DFT results

Formula, Symmetry, System, measured, Theory, Remark, Result
orthorhombic AlBN2, "Pmn21, no. 31", at a pressure of 16 GPa, -, r2SCAN meta-GGA, -, mean atomic volume 7.6 Å3/atom
rhombohedral ordered NaMg0.5Hg0.5F3, "R3, no. 146", -1% uniaxial deformation along [1-100], -, PET-MAD-S 1.6 (machine-learned potential), -, mean atomic volume 13.2 Å3/atom
monoclinic InAl3Ga3P4Sb3, "Cm, no. 8", "(001)-plane biaxial strain: +3%, cell clamped out of plane", -, SevenNet-0+D3(BJ) (machine-learned potential), without LO-TO splitting, top zone-centre optical mode 383 1/cm
Ba2AgCuAs2, P-6m2, -, -, PBEsol+D3(BJ), -, formation energy -0.78 eV/atom
trigonal In2NP, "P3m1, no. 156", ε_biax = +1.5% in the (0001) plane, -, LAK, -, strain energy per atom 3.990 meV per atom; mean in-plane stress σ_∥ (positive = tensile) 2.194 GPa
tetragonal RhPtNiAl3, "P4mm, no. 99", -, -, SCAN, doubtful: it includes the strain energy of another functional's geometry, formation energy -1.09 eV/atom
orthorhombic Ni2PdS4, "Cmmm, no. 65", at a pressure of 3 GPa, -, optB86b-vdW, -, electronic density of states near the Fermi level (within about 0.2 eV) 0.547 states/eV per atom
BaSrZn2SiAl, P3m1, -, -, PET-MAD-S 1.6 (machine-learned potential), -, bulk modulus B 43 GPa
Ge2TiF8, C2/m, -, -, vdW-DF3-opt1, doubtful: it includes the strain energy of another functional's geometry, formation energy -2.82 eV/atom
Hg2GeTe4, I-4, +2.25% shear strain between [001] and [100], -, HSE06 hybrid DFT, -, lowest zone-center optical phonon frequency (negative if imaginary) 34.78 1/cm
monoclinic ordered SnS0.4Te0.6, "Cm, no. 8", -, -, r2SCAN meta-GGA, -, formation energy -0.31 eV/atom
marcasite iron disulfide, -, -, volume = 13.61 Å³/atom (diffraction), PET-OMat-S (machine-learned potential), -, mean atomic volume 13.6 Å3/atom
monoclinic Mg2CdO3, "C2/c, no. 15", -, -, PET-OMat-S+D3(BJ) (machine-learned potential), -, "average κ_L at 300 K 4.674 W/(m K); isotopically pure lattice thermal conductivity κ_pure at 300 K, averaged over x, y and z 4.721 W/(m K)"
monoclinic Ag5BiF8, "C2/m, no. 12", -, -, HSE06 hybrid DFT, -, calculated lowest direct bandgap 3.288 eV
monoclinic Sc6SbAs3Se2, "C2, no. 5", -, -, DFT (PBEsol), -, formation energy -1.47 eV/atom
cubic Nb7Ge, "Pm-3, no. 200", -, -, DFT-LDA, doubtful: it includes the strain energy of another functional's geometry, formation energy -0.16 eV/atom
ScSi2TaO8, I-4, -, -, DFT (PBEsol), -, directionally averaged long-wavelength refractive index 2.186; optical birefringence (extraordinary minus ordinary) -0.038
tetragonal MgTl2Se4, "P-42m, no. 111", -, -, MS2, -, direction-averaged hole mass m_h (harmonic mean) 0.252 m_0
monoclinic ordered Ge0.8Sn0.1Si0.1, "Cm, no. 8", -, -, PET-OMAD-S (machine-learned potential), -, bulk modulus B 62 GPa
tetragonal CsSrAs, "P4/nmm, no. 129", -, -, rSCAN, -, mean atomic volume 41.7 Å3/atom
YInGa2N4, P3m1, -, -, DFT (PBEsol), -, elastic stiffness coefficient c13 94.92 GPa; elastic stiffness coefficient c33 263.3 GPa; elastic stiffness coefficient c44 17.46 GPa; ν (Hill average) 0.372; polycrystalline P-wave velocity 5.730 km/s; polycrystalline transverse sound velocity 2.584 km/s
orthorhombic tetraphosphorus triselenide (P4Se3), "Pnma, no. 62", -, -, r2SCAN+D3(BJ), -, mean atomic volume 26.5 Å3/atom
trigonal Cu2InSb2, "P-3m1, no. 164", -, -, r2SCAN meta-GGA, -, "density 7.273 g/cm³; ⟨d_NN⟩ 2.662 Å; a-axis lattice constant 4.067 Å; c 7.739 Å; ⟨d_NN⟩ (Cu site, 7-fold coordination) 2.658 Å"
tetragonal InSbTe2, "P4/mmm, no. 123", -, -, r2SCAN+D3(BJ), -, mean atomic volume 30.1 Å3/atom